First-principles data

DFT (r2SCAN) predicts that Cs2CeI5Br [Cm, No. 8] has a mean atomic volume of 46.7 Å³/atom. DFT (r2SCAN) predicts that HfTi2Ir2PdZnIn2 [Amm2] has a mean atomic volume of 17.0 Å³/atom. DFT (PBEsol) predicts that Tl2HgSnTe4 [I-42m] has a mean atomic volume of 31.2 Å³/atom. Experiment gives it a volume of 31.54 Å³/atom (175 K, diffraction). DFT (r2SCAN) gives CoGaGe [F-43m, No. 216] a mean atomic volume of 14.5 Å³/atom. PET-OMat-S (machine-learned potential) predicts that IrAl3 [P63/mmc, No. 194] has a mean atomic volume of 15.6 Å³/atom. MACE-MPA-0 (machine-learned potential) gives Ta3NbNi4 [I4mm] a mean atomic volume of 14.5 Å³/atom. DFT (r2SCAN) predicts that Li2TlAsSe4 [I-42m, No. 121] has a mean atomic volume of 25.7 Å³/atom. rVV10 predicts that NbPo2H [R3m, No. 160] has a mean atomic volume of 22.7 Å³/atom. optB88-vdW predicts that PdBiSe [P213] has a mean atomic volume of 24.0 Å³/atom. DFT (r2SCAN) predicts that BaPdGeSi2 [I4mm, No. 107] has a mean atomic volume of 20.6 Å³/atom. DFT (r2SCAN) predicts that ordered Cd0.8Zn0.2Se [R3m, No. 160] has a mean atomic volume of 27.6 Å³/atom. DFT (r2SCAN) predicts that diyttrium carbide electride [R-3m, No. 166] has a mean atomic volume of 23.2 Å³/atom. Experimentally, Y2C (R-3m) has a volume of 22.71 Å³/atom (diffraction).